DFT results

According to r2SCAN+rVV10, a two-dimensional crystal of rhombohedral BiSbTe3 (R3m) (1-layer slab) has a computed minimum direct energy gap of 1.181 eV.
At the HSE06@PBE level, monoclinic Pt2SnS6 (C2/m) shows a computed minimum direct energy gap of 2.085 eV.
At the DFT-PBEsol level, a (001)-oriented tetragonal scheelite bismuth vanadate surface (8.7 Å thick layer) shows a computed minimum direct energy gap of 2.082 eV.
At the hybrid DFT (HSE06) level, a (0001)-oriented beta-silicon nitride surface (4.4 Å thick layer) shows a computed minimum direct energy gap of 2.610 eV. Experiment gives bulk Si3N4 (c (cubic), Fd-3m) a band gap of 4.8 eV.
According to DFT-PBEsol, the (11-20) surface of GaAl2P3 (P3m1) (7.7 Å film) has a computed minimum direct energy gap of 1.452 eV.
According to DFT (r2SCAN), the (010) surface of Te2GeO6 (P21/c) (13.8 Å film) has a computed minimum direct energy gap of 2.990 eV.
At the DFT-PBEsol level, tetragonal Zn5SSe4 (I-4m2) shows a computed minimum direct energy gap of 1.345 eV. Measurements on ZnS0.2Se0.8 (P63mc) find a band gap of 2.84 eV (nanostructure, UV-vis absorption edge).
At the HSEsol level, a (11-20)-oriented trigonal GaInSb2 surface (P3m1) (9.1 Å thick layer) shows a computed minimum direct energy gap of 1.502 eV. In the lab, bulk Ga0.5In0.5Sb (alloy, F-43m) shows a band gap of 0.43 eV.
At the DFT-PBEsol level, a (010)-oriented alpha-HGaO2 surface (4.5 Å thick layer) shows a computed minimum direct energy gap of 2.832 eV. Measurements on HGaO2 (α, orthorhombic, Pnma) find an optical gap of 5.27 eV (direct allowed, sol-gel film on quartz annealed at 300 C, UV-VIS absorption).
At the r2SCAN+rVV10 level, a two-dimensional crystal of rhombohedral PbSb2Te4 (R-3m) (1-layer slab) shows a computed minimum direct energy gap of 1.188 eV.
According to HSEsol, a (11-20)-oriented CuPt-ordered GaInAs2 surface (6.3 Å thick layer) has a computed minimum direct energy gap of 1.264 eV. As measured, Ga0.5In0.5As (alloy, F-43m) has a band gap of 0.72 eV (polycrystal, 300 K, direct, n = 5e16 to 2.5e18 cm-3, photoconductivity).
At the DFT-PBE level, a (100)-oriented tetragonal GaAlAs2 surface (P-4m2) (10.2 Å thick layer) shows a computed minimum direct energy gap of 1.296 eV.
According to PBE+D3(BJ), a (11-20)-oriented rhombohedral ZnMg3O4 surface (R-3m) (6.0 Å thick layer) has a computed minimum direct energy gap of 1.461 eV.
At the HSE03 level, a two-dimensional crystal of rhombohedral Al2SeS (R3m) (2 ML) shows a computed minimum direct energy gap of 3.121 eV.
At the HSE06@PBE level, a (11-20)-oriented trigonal CdMgSe2 surface (P3m1) (8.5 Å thick layer) shows a computed minimum direct energy gap of 2.887 eV.
According to DFT-PBEsol, ScTaO4 (I-4m2) has a computed minimum direct energy gap of 2.949 eV.